Relaxed structures from a DFT study of Rh on Y's site in Y3Al5O12 (Ia-3d)

They can include metastable forms and reference structures, such as a clean host or a free molecule. Learned potentials proposed many of the starting structures, and made any amorphous part.

A periodic cell (Al20O48RhY11, charge -2), relaxed in HSE06 with forces of up to 0.10 eV/Å left:
80
Lattice="6.0052 6.0052 -6.0052 6.0052 6.0052 6.0052 6.0052 -6.0052 -6.0052" pbc="T T T"
O 11.537 0.682 -10.323
Al 10.57 0.03 -9.05
O 13.224 2.591 -8.632
O 9.377 1.209 -8.425
Al 12.004 3.025 -7.501
O 8.405 3.338 -7.225
O 7.796 -0.362 -6.625
O 6.629 -4.204 -6.402
O 11.384 1.811 -6.364
O 12.614 4.22 -6.343
Al 9.003 -1.507 -6.021
Al 11.976 0.008 -5.975
Y 9.01 1.497 -6.019
Al 9.014 4.496 -6.03
Y 15.027 4.506 -6.009
Al 6.034 6.011 -5.979
O 6.596 1.786 -5.655
O 7.794 5.627 -5.596
O 10.198 -0.363 -5.388
O 13.823 6.356 -5.388
O 8.385 -2.608 -4.805
O 14.423 2.651 -4.791
O 9.634 3.36 -4.815
Y 6.025 -3.086 -4.474
Al 6.008 3.002 -4.515
Y 12.008 3.014 -4.501
O 6.365 -0.569 -4.216
O 12.363 0.63 -4.204
O 11.642 5.42 -4.213
O 9.481 7.319 -3.687
O 8.655 1.2 -3.634
O 15.399 4.797 -3.593
O 4.811 2.409 -3.365
O 7.271 3.528 -3.419
O 13.2 8.388 -3.355
Y 4.502 -0.007 -2.997
Al 7.515 -0.005 -3.007
Y 10.509 -0.014 -2.99
Al 3.02 3.007 -2.989
Al 9.041 2.971 -3.013
Al 10.449 6.046 -3.035
Y 13.512 6 -2.999
Al 8.979 8.979 -3.01
O 4.765 -2.397 -2.629
O 10.82 2.384 -2.641
O 13.222 3.621 -2.643
O 8.666 -1.184 -2.381
O 2.642 1.213 -2.436
O 9.481 4.724 -2.397
Rh 7.506 5.264 -2.262
O 6.384 0.583 -1.792
O 11.624 6.594 -1.796
O 5.531 5.398 -1.723
Y 6.053 3.032 -1.488
Al 12.015 3.016 -1.497
Y 11.997 9.01 -1.505
O 8.439 2.562 -1.225
O 3.59 3.344 -1.204
O 9.621 8.641 -1.205
O 4.243 -0.376 -0.608
O 10.227 0.351 -0.632
O 7.742 6.42 -0.526
O 11.422 4.204 -0.344
Al 6.014 0.006 0.003
Al 9.038 1.479 0.014
Y 8.96 4.489 -0.031
Al 11.992 5.99 -0.006
Al 9.005 7.516 -0.001
Y 2.983 1.468 0.081
O 5.448 1.791 0.345
O 6.574 4.226 0.439
O 11.397 10.211 0.365
O 10.202 6.365 0.592
O 9.565 2.655 1.21
Al 5.975 2.986 1.522
O 8.628 4.792 2.418
O 4.787 3.633 2.65
Al 8.999 2.998 2.995
Al 7.497 6.008 3.006
O 6.347 5.382 4.185

A periodic cell (Al20O48RhY11, charge -3, net moment 1 μB), relaxed in HSE06:
80
Lattice="6.0052 6.0052 -6.0052 6.0052 6.0052 6.0052 6.0052 -6.0052 -6.0052" pbc="T T T"
O 11.53 0.683 -10.311
Al 9.02 -2.985 -8.984
Al 10.568 0.036 -9.023
O 13.223 2.588 -8.634
O 9.365 1.233 -8.441
Al 12.007 3.022 -7.497
O 8.4 3.337 -7.222
O 7.812 -0.362 -6.633
O 6.623 -4.209 -6.399
O 11.366 1.822 -6.358
O 12.619 4.217 -6.342
Al 9.015 -1.504 -6.016
Al 11.982 0.011 -5.967
Y 9.017 1.491 -6.018
Al 9.012 4.493 -6.027
Y 15.025 4.518 -6.005
Al 6.033 6.005 -5.966
O 6.585 1.761 -5.696
O 7.796 5.628 -5.592
O 13.827 6.367 -5.392
O 10.192 -0.367 -5.341
O 8.391 -2.611 -4.801
O 14.434 2.692 -4.766
O 9.652 3.354 -4.826
Y 6.015 -3.078 -4.481
Al 5.998 2.954 -4.535
Y 12 3.013 -4.494
O 6.374 -0.572 -4.221
O 12.337 0.639 -4.169
O 11.653 5.436 -4.238
O 9.488 7.306 -3.689
O 8.681 1.165 -3.644
O 15.394 4.812 -3.585
O 7.287 3.359 -3.477
O 4.79 2.409 -3.372
O 13.197 8.392 -3.367
Y 4.501 0.003 -3.006
Al 7.523 -0.012 -3.01
Y 10.51 -0.018 -2.986
Al 9.036 2.963 -3.016
Al 10.45 6.018 -3.041
Y 13.511 6.01 -3.008
Al 8.98 8.966 -3.004
O 4.771 -2.394 -2.627
O 10.826 2.337 -2.636
O 13.206 3.629 -2.642
O 8.666 -1.196 -2.369
O 2.632 1.218 -2.432
O 9.603 4.641 -2.405
Rh 7.507 5.358 -2.354
O 6.384 0.558 -1.802
O 11.628 6.586 -1.811
O 5.409 5.406 -1.639
Al 12.003 3.011 -1.5
Y 6.096 3.132 -1.535
Y 11.999 9.007 -1.517
O 8.433 2.549 -1.232
O 3.563 3.339 -1.202
O 9.619 8.64 -1.191
O 4.238 -0.379 -0.611
O 10.229 0.351 -0.615
O 7.725 6.478 -0.357
O 11.449 4.202 -0.338
Y 8.918 4.536 -0.131
Al 6.016 0.02 -0.014
Al 9.042 1.496 0.019
Al 11.997 5.98 -0.019
Al 9.015 7.536 0.047
Y 2.993 1.473 0.072
O 5.446 1.803 0.317
O 11.399 10.197 0.366
O 6.58 4.233 0.452
O 10.223 6.374 0.592
O 9.567 2.684 1.197
Al 5.971 2.981 1.505
O 8.627 4.802 2.442
O 4.785 3.616 2.649
Al 8.997 3.015 2.98
Al 7.489 6.01 3.013
O 6.347 5.37 4.198

A periodic cell (Al20O48RhY11, charge +3, net moment 1 μB), relaxed in HSE06 with forces of up to 0.13 eV/Å left:
80
Lattice="6.0052 6.0052 -6.0052 6.0052 6.0052 6.0052 6.0052 -6.0052 -6.0052" pbc="T T T"
O 11.832 0.648 -10.126
Al 10.533 0.007 -9.031
O 13.201 2.291 -8.528
O 9.404 1.202 -8.43
Al 11.929 2.984 -7.454
O 8.471 3.313 -7.223
O 7.788 -0.357 -6.6
O 6.68 -4.302 -6.335
O 11.39 1.747 -6.347
O 12.555 4.196 -6.349
Al 8.983 -1.509 -5.98
Al 11.996 -0.01 -5.976
Y 9.002 1.462 -6.003
Al 9.11 4.363 -5.988
Y 14.952 4.514 -6.047
Al 11.97 5.983 -5.96
O 6.601 1.866 -5.634
O 10.222 -0.391 -5.402
O 13.756 6.373 -5.407
O 7.616 5.13 -5.249
O 8.38 -2.661 -4.765
O 14.465 2.638 -4.809
O 9.693 3.294 -4.739
Al 5.932 3.142 -4.63
Y 6.016 -2.965 -4.508
Y 12.085 2.961 -4.484
O 6.376 -0.573 -4.221
O 12.422 0.578 -4.241
O 11.593 5.404 -4.191
O 7.25 4.433 -4.019
O 8.628 1.265 -3.556
O 15.412 4.807 -3.62
O 9.116 7.093 -3.578
O 13.228 8.401 -3.371
O 4.95 2.537 -3.339
Y 4.509 -0.028 -3.028
Al 7.485 0.032 -2.982
Y 10.519 -0.041 -3.025
Al 3.047 3.039 -3.009
Al 10.418 5.958 -2.981
Y 13.492 6.006 -3.006
Al 9.252 2.945 -2.938
O 4.822 -2.391 -2.656
Rh 7.356 6.334 -2.745
O 10.912 2.32 -2.592
O 13.276 3.601 -2.627
O 8.603 -1.224 -2.416
O 2.7 1.235 -2.422
O 9.358 4.707 -2.338
O 5.764 5.447 -1.854
O 6.319 0.592 -1.758
O 11.593 6.608 -1.796
Al 12.107 2.967 -1.47
Y 12.015 8.979 -1.538
Y 5.996 2.912 -1.409
O 8.343 2.631 -1.282
O 9.61 8.642 -1.263
O 3.633 3.369 -1.179
O 7.812 6.411 -0.738
O 10.191 0.406 -0.6
O 4.12 -0.354 -0.542
O 11.451 4.174 -0.357
Al 11.911 -0.015 -0.069
Y 2.994 1.525 -0.025
Al 8.949 1.508 -0.014
Y 9.02 4.486 -0.025
Al 12.006 6.012 -0.008
Al 9.055 7.529 -0.038
O 11.245 10.263 0.243
O 6.618 4.218 0.348
O 5.354 1.797 0.401
O 10.207 6.36 0.598
O 9.614 2.627 1.178
Al 6.021 3.014 1.509
O 8.662 4.782 2.399
O 4.779 3.576 2.623
Al 3.015 3.01 3.008
Al 9.016 2.986 2.986
Al 7.549 6.012 2.997
O 6.407 5.42 4.217

A periodic cell (Al20O48RhY11, charge -4), relaxed in HSE06 with forces of up to 0.11 eV/Å left:
80
Lattice="6.0052 6.0052 -6.0052 6.0052 6.0052 6.0052 6.0052 -6.0052 -6.0052" pbc="T T T"
O 11.545 0.682 -10.297
Al 10.578 0 -9.025
Al 14.998 2.991 -9.018
O 13.201 2.701 -8.646
O 9.37 1.211 -8.451
Al 11.967 3.057 -7.501
O 8.406 3.335 -7.24
O 7.803 -0.348 -6.633
O 6.507 -4.155 -6.46
O 11.372 1.796 -6.401
O 12.562 4.23 -6.319
Al 8.979 -1.519 -6.05
Al 5.997 -5.969 -5.989
Al 6.013 0.027 -5.983
Y 9.011 1.484 -6.047
Al 8.989 4.502 -6.04
Y 15.013 4.518 -5.976
O 6.63 1.812 -5.663
O 7.766 5.648 -5.643
O 10.176 -0.398 -5.395
O 13.782 6.394 -5.399
O 14.415 2.636 -4.854
O 8.385 -2.617 -4.819
O 9.624 3.352 -4.843
Y 6.006 -3.087 -4.506
Al 6.045 3.01 -4.5
Y 11.989 2.95 -4.495
O 6.371 -0.532 -4.198
O 12.301 0.554 -4.217
O 11.597 5.511 -4.216
O 8.647 1.158 -3.674
O 9.408 7.255 -3.741
O 15.361 4.799 -3.613
O 4.792 2.435 -3.377
O 7.301 3.421 -3.384
O 13.2 8.395 -3.386
Y 10.492 -0.076 -3.019
Y 4.482 0.02 -3.04
Al 7.504 0.008 -2.991
Al 9.064 2.907 -3.033
Al 14.981 3.002 -3.033
Y 13.466 6.01 -3.026
Al 10.384 5.943 -2.865
O 10.849 2.066 -2.716
O 13.135 3.635 -2.678
O 4.745 -2.385 -2.643
O 2.6 1.218 -2.475
O 8.642 -1.181 -2.382
O 10.19 4.238 -2.321
Rh 8.215 6.473 -2.146
O 6.36 0.583 -1.788
O 11.68 6.63 -1.773
O 5.471 5.317 -1.702
Al 11.769 3.127 -1.585
Y 6.06 3.097 -1.55
Y 12.002 9.028 -1.506
O 8.423 2.589 -1.241
O 3.513 3.331 -1.246
O 9.731 8.82 -1.192
O 4.203 -0.374 -0.639
O 10.188 0.342 -0.597
O 11.49 4.25 -0.221
Y 9.059 4.58 -0.183
O 7.685 6.311 -0.203
Al 9.041 7.496 -0.161
Al 5.956 0.021 0.016
Y 2.935 1.478 0.022
Al 9.008 1.504 0.01
Al 5.939 5.932 0.002
O 5.373 1.799 0.288
O 6.572 4.148 0.371
O 11.433 10.236 0.401
O 10.255 6.432 0.63
O 9.576 2.671 1.183
Al 5.971 2.943 1.473
O 8.627 4.794 2.419
O 4.778 3.574 2.594
Al 8.993 3.01 2.959
Al 7.466 5.996 2.968
O 6.331 5.351 4.17

A periodic cell (Al20O48RhY11, charge +2, net moment 2 μB), relaxed in HSE06 with forces of up to 0.13 eV/Å left:
80
Lattice="6.0052 6.0052 -6.0052 6.0052 6.0052 6.0052 6.0052 -6.0052 -6.0052" pbc="T T T"
O 11.852 0.621 -10.133
Al 10.577 0.022 -9.025
Al 9.032 2.985 -9
O 13.197 2.272 -8.549
O 9.424 1.198 -8.407
Al 11.943 3 -7.443
O 8.434 3.35 -7.221
O 7.786 -0.382 -6.609
O 6.607 -4.2 -6.375
O 12.606 4.207 -6.357
O 11.39 1.773 -6.326
Al 8.996 -1.522 -6.003
Y 8.979 1.494 -5.995
Al 9.021 4.497 -6
Y 15.034 4.527 -5.979
Al 6.081 5.976 -6.019
Al 12.002 6.003 -5.997
Al 11.961 0.006 -5.941
O 6.589 1.774 -5.665
O 7.823 5.652 -5.463
O 10.222 -0.387 -5.428
O 13.803 6.364 -5.391
O 8.409 -2.664 -4.762
O 14.43 2.651 -4.799
O 9.602 3.365 -4.778
Y 6.031 -2.963 -4.532
Al 5.998 2.987 -4.512
Y 12.003 3.027 -4.484
O 6.364 -0.616 -4.226
O 12.405 0.593 -4.225
O 11.591 5.403 -4.195
O 8.663 1.17 -3.619
O 15.45 4.81 -3.595
O 4.783 2.371 -3.375
O 7.198 3.476 -3.359
O 9.195 7.179 -3.45
O 13.247 8.404 -3.379
Al 9.071 -2.937 -2.994
Y 4.511 0.003 -2.993
Al 7.499 -0.008 -3.013
Y 10.517 0.012 -2.982
Al 3.025 3.007 -3.001
Al 8.935 2.965 -3.036
Al 10.461 5.988 -2.984
Y 13.522 6.006 -2.998
O 4.836 -2.41 -2.652
Rh 7.547 6.326 -2.663
O 10.765 2.463 -2.635
O 13.235 3.613 -2.644
O 8.629 -1.226 -2.4
O 2.638 1.213 -2.39
O 9.122 4.923 -2.408
O 6.384 0.604 -1.786
O 5.871 5.568 -1.85
O 11.609 6.595 -1.803
Y 6.05 2.932 -1.525
Al 12.011 3.011 -1.51
Y 12.052 9.018 -1.506
O 8.428 2.636 -1.198
O 3.643 3.394 -1.22
O 9.646 8.689 -1.226
O 7.833 6.483 -0.729
O 4.226 -0.372 -0.618
O 10.265 0.367 -0.546
O 11.367 4.22 -0.389
Y 2.975 1.483 -0.058
Al 9.022 1.492 0.01
Y 8.994 4.471 0.048
Al 12.001 6.004 -0.017
Al 9.101 7.577 0.004
O 6.619 4.245 0.333
O 5.384 1.78 0.395
O 11.429 10.227 0.367
O 10.188 6.349 0.594
O 9.658 2.617 1.221
Al 6.033 3.006 1.484
O 8.662 4.78 2.391
O 4.809 3.59 2.619
Al 7.528 5.994 3.004
O 6.376 5.394 4.196

A periodic cell (Al20O48RhY11, charge +2), relaxed in HSE06 with forces of up to 0.12 eV/Å left:
80
Lattice="6.0052 6.0052 -6.0052 6.0052 6.0052 6.0052 6.0052 -6.0052 -6.0052" pbc="T T T"
O 11.931 0.686 -9.973
Al 10.58 0 -8.975
Al 9.04 2.985 -8.997
O 13.255 2.257 -8.537
O 9.423 1.194 -8.398
Al 11.964 2.979 -7.449
O 8.442 3.354 -7.213
O 7.781 -0.372 -6.615
O 6.592 -4.213 -6.36
O 12.608 4.199 -6.359
O 11.373 1.768 -6.338
Al 8.991 -1.514 -6.011
Al 11.975 0 -5.975
Y 8.983 1.495 -6
Al 9.019 4.499 -5.989
Y 15.036 4.52 -5.98
Al 12.002 6.004 -6.002
O 6.583 1.784 -5.661
O 10.229 -0.391 -5.437
O 7.803 5.641 -5.442
O 13.802 6.362 -5.399
O 8.394 -2.642 -4.769
O 14.428 2.645 -4.807
O 9.596 3.376 -4.753
Y 6.035 -2.94 -4.527
Al 6.005 2.998 -4.508
Y 12.002 3.022 -4.488
O 6.354 -0.609 -4.229
O 12.41 0.594 -4.24
O 11.585 5.406 -4.191
O 8.66 1.155 -3.62
O 15.447 4.814 -3.598
O 9.191 7.184 -3.569
O 4.792 2.384 -3.371
O 7.226 3.502 -3.366
O 13.252 8.401 -3.372
Y 4.509 0.014 -2.985
Al 7.494 -0.021 -3.01
Y 10.52 -0.019 -3.015
Al 8.939 2.912 -3.037
Al 3.023 3.001 -3.002
Al 10.451 6.039 -3
Y 13.518 6.005 -3.002
Rh 7.522 6.279 -2.742
O 4.851 -2.414 -2.647
O 10.763 2.451 -2.632
O 13.233 3.604 -2.646
O 8.626 -1.239 -2.399
O 2.635 1.214 -2.393
O 9.085 5.059 -2.319
O 6.385 0.603 -1.787
O 5.847 5.435 -1.841
O 11.61 6.614 -1.809
Y 6.045 2.969 -1.52
Al 12.009 3.006 -1.508
Y 12.053 9.016 -1.505
O 8.446 2.639 -1.21
O 3.631 3.385 -1.217
O 9.659 8.677 -1.234
O 7.769 6.49 -0.751
O 4.22 -0.368 -0.607
O 10.273 0.367 -0.533
O 11.371 4.223 -0.394
Al 0.08 -0.031 -0.053
Y 2.982 1.488 -0.032
Al 9.025 1.492 0.012
Al 11.991 6.013 -0.021
Al 9.068 7.564 -0.024
Y 8.989 4.48 0.057
O 5.39 1.786 0.386
O 6.638 4.237 0.354
O 11.442 10.253 0.385
O 10.174 6.357 0.586
O 9.66 2.613 1.223
Al 6.039 3 1.488
O 8.671 4.778 2.396
O 4.805 3.582 2.615
Al 3.056 3.041 3.004
Al 7.534 5.995 2.99
O 6.379 5.394 4.181

A periodic cell (Al20O48RhY11, charge +4, net moment 2 μB), relaxed in HSE06 with forces of up to 0.23 eV/Å left:
80
Lattice="6.0052 6.0052 -6.0052 6.0052 6.0052 6.0052 6.0052 -6.0052 -6.0052" pbc="T T T"
O 11.869 0.624 -10.092
Al 10.528 0.003 -9.014
Al 9.018 2.979 -9.019
O 13.203 2.28 -8.519
O 9.406 1.2 -8.421
Al 11.918 2.985 -7.445
O 8.466 3.315 -7.222
O 7.78 -0.365 -6.592
O 6.666 -4.303 -6.328
O 11.393 1.74 -6.345
O 12.552 4.199 -6.349
Al 8.98 -1.512 -5.977
Al 11.979 -0.014 -5.969
Y 8.996 1.458 -6.005
Al 9.114 4.361 -5.989
Y 14.951 4.52 -6.042
Al 11.97 5.986 -5.963
O 6.598 1.864 -5.628
O 10.219 -0.397 -5.399
O 13.755 6.378 -5.412
O 7.626 5.144 -5.231
O 8.392 -2.687 -4.764
O 14.464 2.637 -4.813
O 9.678 3.291 -4.733
Al 5.921 3.136 -4.629
Y 6.013 -2.942 -4.516
Y 12.086 2.958 -4.486
O 6.373 -0.588 -4.224
O 12.43 0.576 -4.25
O 11.589 5.409 -4.19
O 7.262 4.455 -4.002
O 8.622 1.254 -3.563
O 15.418 4.811 -3.625
O 9.08 7.077 -3.485
O 13.232 8.4 -3.375
O 4.947 2.537 -3.334
Al 9.027 -2.951 -2.991
Y 4.512 -0.026 -3.028
Al 7.478 0.029 -2.984
Y 10.522 -0.044 -3.031
Al 9.235 2.905 -2.955
Al 3.046 3.044 -3.019
Al 10.454 5.966 -2.974
Y 13.503 6.008 -3.008
Rh 7.375 6.348 -2.77
O 4.825 -2.396 -2.658
O 10.902 2.33 -2.598
O 13.275 3.598 -2.628
O 8.599 -1.218 -2.417
O 2.698 1.236 -2.422
O 9.34 4.723 -2.35
O 5.787 5.464 -1.857
O 6.318 0.595 -1.76
O 11.596 6.615 -1.79
Al 12.099 2.967 -1.474
Y 12.03 8.983 -1.537
Y 5.997 2.902 -1.405
O 8.351 2.645 -1.289
O 9.608 8.652 -1.267
O 3.633 3.38 -1.19
O 7.836 6.396 -0.777
O 10.194 0.404 -0.605
O 4.116 -0.351 -0.545
O 11.426 4.178 -0.374
Al 11.912 -0.024 -0.1
Y 2.988 1.535 -0.094
Al 8.953 1.508 -0.022
Y 9.003 4.482 0.027
Al 12.003 6.015 -0.006
Al 9.064 7.535 -0.042
O 11.258 10.269 0.245
O 6.616 4.219 0.349
O 5.336 1.795 0.406
O 10.199 6.359 0.603
O 9.625 2.613 1.184
Al 6.018 3.01 1.51
O 8.666 4.777 2.39
O 4.78 3.576 2.627
Al 7.553 6.009 2.988
O 6.415 5.417 4.209

A periodic cell (Al20O48RhY11, charge +4), relaxed in DD-RSH-CAM with forces of up to 0.21 eV/Å left:
80
Lattice="6.0052 6.0052 -6.0052 6.0052 6.0052 6.0052 6.0052 -6.0052 -6.0052" pbc="T T T"
O 11.927 0.68 -9.976
Al 10.577 -0.002 -8.975
Al 9.034 2.962 -9.01
O 13.234 2.2 -8.5
O 9.423 1.184 -8.415
Al 11.95 2.942 -7.453
O 8.496 3.308 -7.217
O 7.772 -0.357 -6.578
O 12.546 4.174 -6.35
O 6.646 -4.301 -6.343
O 11.382 1.732 -6.338
Y 14.96 4.521 -6.055
Al 8.971 -1.512 -5.986
Al 11.974 -0.024 -5.967
Y 8.992 1.458 -6.009
Al 9.107 4.367 -5.99
Al 11.972 5.971 -5.961
O 6.578 1.891 -5.626
O 10.221 -0.408 -5.42
O 13.763 6.37 -5.432
O 7.61 5.2 -5.321
O 8.381 -2.664 -4.771
O 14.489 2.65 -4.818
O 9.604 3.318 -4.692
Al 5.898 3.162 -4.645
Y 6.033 -2.972 -4.503
Y 12.096 2.962 -4.484
O 12.428 0.566 -4.253
O 6.363 -0.574 -4.223
O 11.577 5.401 -4.173
O 7.259 4.613 -4.085
O 15.444 4.82 -3.587
O 9.116 7.099 -3.606
O 8.633 1.216 -3.544
O 13.238 8.397 -3.359
O 4.969 2.579 -3.329
Y 10.519 -0.089 -3.057
Y 4.516 -0.051 -3.006
Al 7.476 -0.002 -2.983
Al 9.216 2.85 -2.953
Al 3.053 3.048 -3.007
Al 10.419 6.015 -2.994
Y 13.511 5.999 -3.001
O 4.852 -2.433 -2.656
Rh 7.462 6.226 -2.718
O 10.889 2.399 -2.602
O 13.282 3.583 -2.625
O 8.598 -1.251 -2.435
O 2.709 1.23 -2.445
O 9.072 4.965 -2.344
O 6.33 0.575 -1.758
O 5.846 5.393 -1.844
O 11.581 6.59 -1.791
Al 12.097 2.981 -1.472
Y 12.021 8.969 -1.545
Y 5.981 2.901 -1.389
O 8.389 2.667 -1.301
O 9.618 8.635 -1.275
O 3.619 3.364 -1.174
O 7.79 6.454 -0.763
O 10.194 0.414 -0.613
O 4.127 -0.359 -0.526
O 11.426 4.177 -0.369
Al 11.915 -0.01 -0.16
Y 2.991 1.528 -0.039
Al 8.959 1.509 -0.025
Al 11.987 6.004 -0.003
Al 9.069 7.545 -0.043
Y 8.988 4.488 0.062
O 11.271 10.296 0.229
O 5.369 1.784 0.408
O 6.617 4.207 0.371
O 10.184 6.356 0.588
O 9.599 2.612 1.184
Al 6.029 2.99 1.519
O 8.67 4.769 2.41
O 4.776 3.554 2.613
Al 3.02 3.003 2.998
Al 7.561 6.013 2.977
O 6.404 5.426 4.174

A periodic cell (Al20O48RhY11, charge +3, net moment 1 μB), relaxed in DD-RSH-CAM with forces of up to 0.15 eV/Å left:
80
Lattice="6.0052 6.0052 -6.0052 6.0052 6.0052 6.0052 6.0052 -6.0052 -6.0052" pbc="T T T"
O 11.839 0.656 -10.103
Al 10.533 0.018 -9.026
O 13.185 2.308 -8.529
O 9.401 1.208 -8.447
Al 11.919 2.993 -7.451
O 8.486 3.31 -7.215
O 7.788 -0.356 -6.582
O 6.679 -4.306 -6.334
O 11.405 1.75 -6.347
O 12.541 4.197 -6.346
Al 8.986 -1.506 -5.982
Al 11.991 -0.01 -5.972
Y 8.997 1.463 -6.003
Al 9.099 4.357 -5.971
Y 14.964 4.515 -6.048
Al 11.967 5.981 -5.954
O 6.58 1.869 -5.642
O 10.221 -0.39 -5.41
O 13.759 6.37 -5.42
O 7.607 5.122 -5.25
O 8.4 -2.664 -4.768
O 14.481 2.639 -4.818
O 9.683 3.284 -4.732
Al 5.931 3.152 -4.642
Y 6.016 -2.968 -4.51
Y 12.086 2.957 -4.484
O 6.375 -0.561 -4.217
O 12.425 0.563 -4.247
O 11.595 5.421 -4.186
O 7.227 4.418 -4.056
O 15.415 4.817 -3.6
O 8.638 1.256 -3.538
O 9.093 7.079 -3.527
O 13.225 8.42 -3.371
O 4.959 2.567 -3.34
Al 9.021 -2.988 -2.999
Y 4.506 -0.037 -3.034
Al 7.486 0.03 -2.981
Y 10.524 -0.043 -3.024
Al 3.048 3.046 -3.014
Al 10.418 5.938 -2.971
Y 13.493 6.01 -3.003
Al 9.276 2.932 -2.927
O 4.822 -2.401 -2.659
Rh 7.329 6.383 -2.732
O 10.928 2.309 -2.594
O 13.277 3.585 -2.629
O 8.607 -1.222 -2.428
O 2.704 1.236 -2.44
O 9.399 4.668 -2.342
O 6.315 0.575 -1.759
O 5.769 5.498 -1.848
O 11.593 6.59 -1.794
Al 12.112 2.959 -1.471
Y 12.01 8.971 -1.544
Y 5.995 2.895 -1.409
O 8.353 2.621 -1.276
O 9.592 8.64 -1.269
O 3.62 3.369 -1.179
O 7.814 6.419 -0.762
O 10.191 0.41 -0.575
O 4.107 -0.356 -0.509
O 11.477 4.164 -0.353
Al 11.91 -0.017 -0.084
Y 3 1.536 -0.037
Al 8.952 1.509 -0.007
Y 9.023 4.484 -0.046
Al 12.005 6.009 -0.006
Al 9.054 7.527 -0.044
O 11.255 10.266 0.227
O 6.599 4.214 0.338
O 5.367 1.797 0.401
O 10.199 6.351 0.575
O 9.597 2.639 1.176
Al 6.019 3.015 1.508
O 8.66 4.784 2.414
O 4.773 3.561 2.618
Al 9.012 2.992 2.988
Al 7.552 6.014 2.992
O 6.407 5.438 4.209

A periodic cell (Al20O48RhY11, charge +1, net moment 1 μB), relaxed in DD-RSH-CAM:
80
Lattice="6.0052 6.0052 -6.0052 6.0052 6.0052 6.0052 6.0052 -6.0052 -6.0052" pbc="T T T"
O 11.847 0.458 -10.177
Al 10.603 -0.028 -8.975
Al 9.023 2.993 -8.999
Al 14.937 3.011 -8.974
O 13.198 2.606 -8.633
O 9.446 1.184 -8.416
Al 11.994 3.031 -7.485
O 8.435 3.341 -7.205
O 7.794 -0.359 -6.603
O 11.439 1.783 -6.369
O 6.608 -4.24 -6.338
O 12.568 4.228 -6.32
Al 9.015 -1.496 -6.012
Y 9.033 1.475 -6.029
Al 9.08 4.439 -6.006
Y 14.985 4.508 -6.013
Al 11.994 6.005 -5.979
O 6.578 1.789 -5.653
O 10.252 -0.368 -5.47
O 13.791 6.378 -5.4
O 7.822 5.517 -5.317
O 8.428 -2.627 -4.804
O 14.455 2.675 -4.766
O 9.631 3.321 -4.783
Al 5.933 2.988 -4.555
Y 6.05 -2.96 -4.461
Y 12.038 2.982 -4.486
O 6.382 -0.596 -4.202
O 12.344 0.603 -4.159
O 11.593 5.434 -4.188
O 8.63 1.222 -3.581
O 15.43 4.807 -3.56
O 9.121 7.102 -3.62
O 7.191 3.678 -3.476
Rh 7.507 5.62 -3.374
O 4.823 2.414 -3.343
O 13.224 8.396 -3.348
Y 4.504 -0.007 -2.996
Al 7.502 -0.002 -2.981
Y 10.51 -0.007 -2.996
Al 3.019 3.016 -2.989
Al 9.048 2.955 -3.004
Al 10.415 6.024 -3.016
Y 13.511 5.999 -2.994
O 4.77 -2.39 -2.621
O 10.8 2.443 -2.605
O 13.232 3.594 -2.616
O 9.171 4.821 -2.531
O 8.675 -1.17 -2.386
O 2.646 1.214 -2.396
O 5.891 5.374 -1.891
O 6.362 0.593 -1.775
O 11.571 6.583 -1.805
Y 6.021 2.988 -1.47
Al 12.027 3.001 -1.471
Y 11.985 8.97 -1.514
O 8.405 2.656 -1.224
O 3.623 3.372 -1.204
O 9.578 8.63 -1.206
O 4.185 -0.354 -0.575
O 10.219 0.384 -0.545
O 11.408 4.216 -0.363
O 7.82 6.367 -0.383
Al 11.971 -0.015 -0.034
Y 2.986 1.519 -0.002
Al 8.991 1.518 0.012
Al 6.081 6.025 0.022
Al 11.995 6 0.004
Al 9.025 7.515 0.042
Y 8.962 4.533 0.056
O 11.386 10.216 0.332
O 5.385 1.785 0.383
O 6.585 4.189 0.39
O 10.243 6.373 0.627
O 9.609 2.625 1.227
Al 5.998 2.981 1.52
O 8.631 4.792 2.42
O 4.76 3.523 2.648
Al 7.511 6.013 3.015
O 6.383 5.414 4.238
